Computed values

1. MnFeNiAl (F-43m): DFT (r2SCAN) slope of ln(magnetic moment) vs. ln(volume) 0.72, modulus of hydrostatic compression 167 GPa
2. tetragonal Ta4MoFe (P4/mmm, No. 123): DFT (r2SCAN) slope of ln(magnetic moment) vs. ln(volume) 2.39, modulus of hydrostatic compression 217 GPa
3. monoclinic ZrVSe4 (C2/m, No. 12): r2SCAN+rVV10 slope of ln(magnetic moment) vs. ln(volume) 0.26, modulus of hydrostatic compression 29.9 GPa
4. tetragonal Y4AgZn (P4/mmm, No. 123): DFT (r2SCAN) slope of ln(magnetic moment) vs. ln(volume) -0.57, modulus of hydrostatic compression 54.3 GPa
5. Mn2CoPt (P4/mmm): DFT (r2SCAN) slope of ln(magnetic moment) vs. ln(volume) 0.25, modulus of hydrostatic compression 185 GPa
6. tetragonal TaVIr2 (P4/mmm, No. 123): DFT (r2SCAN) slope of ln(magnetic moment) vs. ln(volume) 2.65, modulus of hydrostatic compression 290 GPa
7. orthorhombic CrZn5 (Cmmm, No. 65): DFT (r2SCAN) slope of ln(magnetic moment) vs. ln(volume) 0.67, modulus of hydrostatic compression 93.2 GPa
8. tetragonal W3MnIr4 (I4/mmm, No. 139): DFT (r2SCAN) slope of ln(magnetic moment) vs. ln(volume) 1.39, modulus of hydrostatic compression 316 GPa
9. tetragonal CeSb (P4/mmm, No. 123): r2SCAN+rVV10 slope of ln(magnetic moment) vs. ln(volume) 0.51, modulus of hydrostatic compression 60.5 GPa [measured: CeSb (Fm-3m): bulk modulus 71.5 GPa (powder, high-pressure X-ray diffraction)]
10. monoclinic Ba12V4O19 (C2/m, No. 12): r2SCAN+U slope of ln(magnetic moment) vs. ln(volume) 0.09, modulus of hydrostatic compression 72.6 GPa
11. tetragonal La5ZnGa2 (I4/mcm, No. 140): DFT (r2SCAN) slope of ln(magnetic moment) vs. ln(volume) 0.46, modulus of hydrostatic compression 37.2 GPa
12. SrLa3Cu4O10 (Pm): DFT (r2SCAN) slope of ln(magnetic moment) vs. ln(volume) 1.10, modulus of hydrostatic compression 131 GPa